compound	space group	system	functional	remark	volume per atom [Å^3/atom]	measured
Mg3Hf2ZrNi6	Immm	-	DFT-r2SCAN	-	14.7	-
Al₄NP₂As	No. 160	at 6 GPa	DFT-HSE06	-	17.3	-
ZnCu₃Sc₂Mg₂	No. 115	-	SG4	-	16.1	-
Pb2HgSnS4	Pmm2	-	DFT-r2SCAN	-	24.7	-
Ni₈Re	No. 139	-	HISS	-	10.7	-
Ni5Al	Cmmm	-3% uniaxial strain along [001]	DFT-r2SCAN	-	10.7	-
Na3InI3Cl3	P1	-	r²SCAN+D3(BJ)-ATM	-	30.6	-
Cu7Si	Fm-3m	+1% uniaxial strain along [110]	DFT-HSE06	-	12.0	-
Zr3Ir6FeCo2	C2/m	-	DFT-HSE06	not the ground state; doubtful: the cell isn't fully relaxed	15.3	-
Rh₃IrMn₂Ta₂	No. 69	-	PET-OMat-S (machine-learned potential)	-	14.6	-
eta-Sn₄Au	No. 68	+1.6% uniaxial strain along [100]	PET-OMAD-S (machine-learned potential)	-	24.9	unstrained Sn4Au (Aea2): volume = 24.84 Å³/atom (diffraction)
Pt₂W	No. 139	-	DFT-r2SCAN	-	15.5	-
BeBa₃N₂O	No. 123	-	DFT-HSE06	-	20.5	-
GaZn₂Ir₄Mg	No. 123	-	r²SCAN+SOC	-	13.8	-
Nb	Fddd	-	PET-MAD-S 1.6 (machine-learned potential)	-	18.3	Nb (Im-3m): volume = 17.98 Å³/atom (diffraction)
PtLaGe	No. 109	-	DFT-PBEsol	-	22.4	-